First-principles data

Q: What does LAK give for trinickel tetrasulfide (Fd-3m, no. 227)?
A: The spin moment of Ni is 1.33 μB.

Experiment gives Ni2SiO4 (Pnma) an ordered moment of 2.03 μB (for Ni, 2 K, neutron powder diffraction).
Task: estimate the revPBE result for Ni2SiO4 (Fd-3m).
Answer: spin moment of Ni 1.57 μB